Calculations on CaSr2Br6 (space group #12) with GLLB-SC yield a calculated smallest direct gap of 7.735 eV. Calculations on Pt7Co (space group #225) (spin-polarized, FM) with PBEsol yield a volume of 15 Å³ per atom. Calculations on GaB4P5 (space group #160) with PET-OMat-S (machine-learned potential) yield a bulk modulus of 126 GPa. With r2SCAN, we obtain for Sn2Rh (space group #70) a volume of 20 Å³ per atom. When Sn2Rh (I4/mcm) is measured, the volume is 19.37 Å³/atom (diffraction). Calculations on MnGeSe3 (space group #63) with PBEsol (remark: doubtful) yield a largest spin moment on one atom of 3.257 μB. Calculations on YCsS2 (space group #194) with PBEsol yield a bulk modulus of 46 GPa. With TASK, we obtain for C5FeO5 (space group C2/c) (at 3 GPa) a calculated band gap of 4.3 eV. Calculations on CoFe2Cu3 (space group #6) with PET-OMat-S (machine-learned potential) yield a bulk modulus of 148 GPa. Calculations on Pd2AsTe3 (space group P-3m1) with PET-OMat-S (machine-learned potential) (remark: without LO-TO splitting) yield a top optical phonon of 191 cm⁻¹. With PBEsol, we obtain for Hf3Pt2NiSi3 (space group P3m1) a bulk modulus of 172 GPa. With OFR2, we obtain for MnNiY (space group #51) (remark: doubtful: it includes the strain energy of another functional's geometry) an energy of formation of 0.0 eV per atom. Calculations on NiCo2W (space group #123) with PBEsol yield a lattice constant a of 3.612 Å, a lattice constant c of 3.461 Å, a density of 13.25 g/cm³ and a mean distance to the nearest neighbour of 2.501 Å. With rev-vdW-DF2, we obtain for ZnBi2S4 (space group P-3m1) a volume of 26 Å³ per atom. Calculations on NbV2Se4Te2 (space group P3m1) with rev-vdW-DF2 yield a calculated band gap of 0.0 eV. With MEAM (force field), we obtain for CoCr8 (space group #139) (uniaxial [100] strain of -1.2%) a volume of 12 Å³ per atom. Calculations on TlK2PO4 (space group #44) ((001)-plane biaxial strain: +0.75%) with HSE06 yield a volume of 18 Å³ per atom. Calculations on AgCu4Ir (space group #156) with PBEsol+SOC yield a density of states within about 0.2 eV of the Fermi level of 0.480 states/eV per atom. With HISS, we obtain for VMgF6 (space group #12) ((100)-plane biaxial strain: +2%, cell clamped out of plane) a largest spin moment on one atom of 0.833 μB. Calculations on Sn4VTe10 (space group #164) (uniaxial [11-20] strain of -3%) with HSE06+D3(BJ) yield a density of states within about 0.4 eV of the Fermi level of 0.368 states/eV per atom, a spin polarisation near the Fermi level of 3.55 %, a largest spin moment on one atom of 2.107 μB, an energy relative to the unstrained cell of -0.134 meV/atom and a uniaxial stress, positive in tension of -0.725 GPa. With LDA (VWN), we obtain for Cu6SiGe (space group #25) a density of states within about 0.2 eV of the Fermi level of 0.271 states/eV per atom. With GW (G0W0@HSE06), we obtain for ZnCd3S4 (space group #215) a calculated band gap of 2.7 eV. With rev-vdW-DF2, we obtain for TaMo2VSe8 (space group #156) (lattice parameters set to VMo2TaS8 values) a net moment of 0.1 μB per atom. With GW (G0W0@HSE06), we obtain for BaPbSnO4 (space group Cmc21) a calculated smallest direct gap of 4.776 eV. With PBEsol, we obtain for Ge6TeSe3S2 (space group P1) (-3% biaxial strain in the (001) plane, other dimensions held) a mean distance to the nearest neighbour of 2.559 Å, a shortest distance from Ge to its first shell of neighbours of 2.475 Å and a longest distance from Ge to its first shell of neighbours of 3.049 Å.